{"formula": "Mo1 N1 Na3 O3", "sg": "Pmn2_1", "xc": "r²SCAN", "E_form [eV/atom]": -1.72}
{"formula": "F6 Fe1 Sn1", "sg": "R-3", "xc": "GGA-PBE", "magnetization M [μ_B/atom]": 0.50}
{"formula": "B4 Fe2 Ni2 Zn1", "sg": "Immm", "xc": "r²SCAN", "formation energy with respect to competing phases [meV per atom]": 36, "density of states at the Fermi level [per eV per atom]": 0.27}
{"formula": "cubic zirconium dioxide", "lab value": "ZrO2 (monoclinic, P21/c): smallest direct gap 5.3 eV (electron energy loss spectroscopy)", "xc": "HSE", "computed Eg^dir [eV]": 5.40}
{"formula": "Ho2 O4 Sr1", "sg": "Pnma", "xc": "HSE", "volumetric mass density [g/cm3]": 7.93, "formation energy with respect to competing phases [meV per atom]": -1}
{"formula": "B1 Co3 Fe1 Y1", "sg": "P6/mmm", "lab value": "saturation moment per atom 0.717 μB", "xc": "r²SCAN", "magnetization M [μ_B/atom]": 0.00}
{"formula": "Co1 Fe4 Hf1", "sg": "F-43m", "xc": "r²SCAN", "E_form [eV/atom]": -0.06}
{"formula": "bismuth indate", "sg": "Pnma", "xc": "r2SCAN+rVV10", "computed bandgap [eV]": 3.03}
{"formula": "ellisite (Tl3AsS3)", "sg": "R3m", "xc": "HSE", "computed Eg^dir [eV]": 1.67}
{"formula": "Sn1 Tc1 Ti2", "sg": "P4/mmm", "xc": "r²SCAN", "mean atomic volume [Å³/atom]": 16.7}
{"formula": "Ba3 Cu2 Ge7 S18", "sg": "P1", "xc": "DD-r2SCANH with spin-orbit coupling", "energy by which the lowest direct gap exceeds the band gap with the DD-r2SCANH functional [eV]": 0.04}
{"formula": "Ir2 Mn3 Rh2", "sg": "I4/mmm", "xc": "GGA-PBE", "mean atomic volume [Å³/atom]": 13.5}
{"formula": "As1 Au1 Sr2", "sg": "P2_1/m", "xc": "the RPA on formation and cohesion (on PBEsol's orbitals)", "remark": "from grey As", "compound formation energy from RPA total energies [eV/atom]": -1.06}
{"formula": "Br3 I3 La1 Na3", "sg": "R3", "xc": "r2SCAN+rVV10", "mean atomic volume [Å³/atom]": 35.4}
{"formula": "I2 N8 Rb4", "sg": "Pmm2", "xc": "HSE", "computed Eg^dir [eV]": 4.92}
{"formula": "As1 Fe1 Mn2", "sg": "Cmcm", "xc": "r²SCAN", "computed bandgap [eV]": 0.00}
{"formula": "cubic barium yttrium tantalate", "xc": "r²SCAN", "energy released on reacting with solid Si [eV per Si atom]": 0.70, "first-step mass gain due to Si uptake [%]": 8.1}
{"formula": "Al1 Pt4 Sc1", "sg": "I4/mmm", "xc": "r²SCAN", "mean atomic volume [Å³/atom]": 15.4}
{"formula": "K1 O8 P3", "sg": "P-3", "xc": "r²SCAN", "E_form [eV/atom]": -2.25}
{"formula": "nickel ferrite", "sg": "Ima2", "lab value": "NiFe2O4 (spinel, Fd-3m): saturation moment per atom 0.329 μB (low temperature)", "xc": "r2SCAN+U", "magnetization M [μ_B/atom]": 1.14}
{"formula": "GdIr3", "sg": "P63/mmc", "xc": "r²SCAN", "E_form [eV/atom]": -0.61}
{"formula": "Ni1 S4 Ti2", "sg": "C2/m", "xc": "GGA-PBE", "K0 [GPa]": 89}
{"formula": "NiRh3AlSi3", "sg": "P21", "xc": "r²SCAN", "E_form [eV/atom]": -0.81}
{"formula": "LiAl(BH4)4", "sg": "P-4", "xc": "r2SCAN+rVV10, harmonic", "r2SCAN frequency of the lowest optical mode at Γ (negative values denote imaginary frequencies) [1/cm]": 132, "highest optical phonon frequency at the Gamma point calculated with r2SCAN without LO/TO splitting [1/cm]": 2580, "DFT (r2SCAN) frequency of the lowest-lying period-doubling lattice mode (imaginary taken as negative) [1/cm]": 76, "softest unstable phonon frequency calculated with the r2SCAN functional (negative, or 0 if there is none) [1/cm]": 0, "highest r2SCAN phonon frequency [1/cm]": 2583, "centre of gravity of the r²SCAN vibrational density of states [1/cm]": 1109}
{"formula": "Ag7 F15 Zr1", "sg": "Cm", "xc": "r²SCAN", "high-frequency dielectric constant ε∞ (r2SCAN)": 5.57}
{"formula": "Cl1 Li9 Mn2 P4", "sg": "I4/m", "xc": "r2SCAN+rVV10", "energy advantage of parallel spin alignment over the best alternative arrangement [meV per magnetic atom]": -273}
{"formula": "K1 Nd1 Te2", "sg": "Fd-3m", "xc": "GGA-PBE", "E_form [eV/atom]": -1.40}
{"formula": "F13 V3 Zn2", "sg": "R-3m", "xc": "r2SCAN+U", "mean atomic volume [Å³/atom]": 24.2}
{"formula": "RbScHfO4", "sg": "C2/m", "xc": "HSE", "computed bandgap [eV]": 6.46}
{"formula": "Bi2 Br7 K1", "sg": "P-1", "xc": "HSEsol", "computed bandgap [eV]": 3.68}
{"formula": "potassium aurate", "sg": "Cmcm", "lab value": "KAuO2 (Pmmm): volume 15.75 Å³/atom (diffraction)", "xc": "GGA-PBE", "mean atomic volume [Å³/atom]": 20.6}
{"formula": "Ruddlesden-Popper Ba2ZrO4", "sg": "I4/mmm", "xc": "r²SCAN", "shear modulus of elasticity [GPa]": 59, "Young's modulus of elasticity [GPa]": 152}